First-principles data

crystal  space group  experiment  functional  formation energy by the RPA [eV per atom]  cohesive energy by the RPA [eV per atom]
rock-salt ScS  Fm-3m  formation enthalpy = -413 kJ/mol (powder, 298 K, mass-loss Knudsen effusion)  the RPA on formation and cohesion (on r2SCAN's orbitals)  -2.05  5.38